Computed values

With WC, we obtain for Hf3WO8 (space group Pmmm) (+2% biaxial strain in the (001) plane) (remark: doubtful: the average over energy may be far from the value at the Fermi level itself, and can even change the other way) a density of states within about 0.4 eV of the Fermi level of 0.409 states/eV per atom.
Calculations on PbTiO<sub>2</sub>S (space group Pmm2) (under 6 GPa) with DFT-PBE yield a volume of 15 Å³/atom.
With CHGNet 0.3.0 (machine-learned potential), we obtain for rock salt yttrium arsenide (uniaxial strain ε = -0.75% along [001]) a volume of 25 Å³/atom. When unstrained YAs (Fm-3m) is measured, the volume is 24.21 Å³/atom (diffraction).
Calculations on HfTa<sub>2</sub>Ge<sub>6</sub> (hafnium tantalum germanide) (space group C222) (ε<sub>biax</sub> = -3% in the (100) plane) with DFT (r2SCAN) yield a density of states within about 0.2 eV of the Fermi level of 0.237 states/eV per atom, an energy relative to the unstrained cell of 40.29 meV/atom and a mean in-plane stress, positive in tension of -13.65 GPa.
Calculations on Ga5AlN6 (space group Cm) with DFT-PBEsol yield a volume of 11 Å³/atom.
Calculations on Fe<sub>2</sub>CoNiB<sub>4</sub> (iron cobalt nickel boride) (space group Pm) (ε<sub>biax</sub> = -1.5% in the (100) plane) with AM05 yield a density of states within about 0.2 eV of the Fermi level of 0.494 states/eV per atom, a spin polarisation near the Fermi level of -59.46 % and a largest spin moment on one atom of 0.640 μB.
Calculations on Fe2CoPtNi4 (space group Pmm2) with EAM (force field) (remark: without LO-TO splitting) yield a top optical phonon of 300 cm-1.
Calculations on SnSi<sub>5</sub>C<sub>6</sub> (space group C2) (ε<sub>biax</sub> = +2.4% in the (100) plane) with GFN1-xTB (tight binding) yield a hole mass (harmonic mean over directions) of 0.827 m_e, an energy relative to the unstrained cell of 17.29 meV/atom and a mean in-plane stress, positive in tension of 9.674 GPa.